Calculated properties

Task: estimate the r2SCAN+rVV10 result for C5H6BrClN4 [C2/c].
Answer: cell volume per atom 11 Å³ per atom
Experimentally, it has a volume of 11.18 Å³/atom (120 K, diffraction).